Simulation summary

NiAs-type MnTe (ε$_{biax}$ = -1% in the (0001) plane) was studied in DFT-PBE, where its ⟨v$_{F}$⟩ equals 3.103 10⁵ m/s, its maximum atom-resolved spin moment equals 3.836 μ_B, its strain energy equals 1.455 meV/atom and its ⟨σ$_{∥}$⟩ (tension positive) equals -0.747 GPa. In the lab, unstrained MnTe (NiAs type, P63/mmc) shows an ordered moment of 5 μB (for Mn).

Within DFT (LDA), orthorhombic Ti$_{2}$SeS (Imm2) (ε$_{biax}$ = +0.75% in the (100) plane) is found to have a ⟨v$_{F}$⟩ of 2.347 10⁵ m/s, a strain energy of 1.525 meV/atom and a ⟨σ$_{∥}$⟩ (tension positive) of 2.230 GPa.

cubic Ni$_{3}$Al (Fm$\bar{3}$m) (fixed Ni$_{3}$Sn cell) was studied in LAK, where its ⟨v$_{F}$⟩ equals 2.224 10⁵ m/s and its maximum atom-resolved spin moment equals 0.698 μ_B. In the lab, unstrained Ni3Al (cubic Cu3Au type (L1_2), Pm-3m) shows an ordered moment of 0.075 μB (for Ni, magnetisation).

cubic LaIn$_{3}$ (Pm$\bar{3}$m) was studied in DFT (LDA) (remark: doubtful), where its ⟨v$_{F}$⟩ equals 5.800 10⁵ m/s.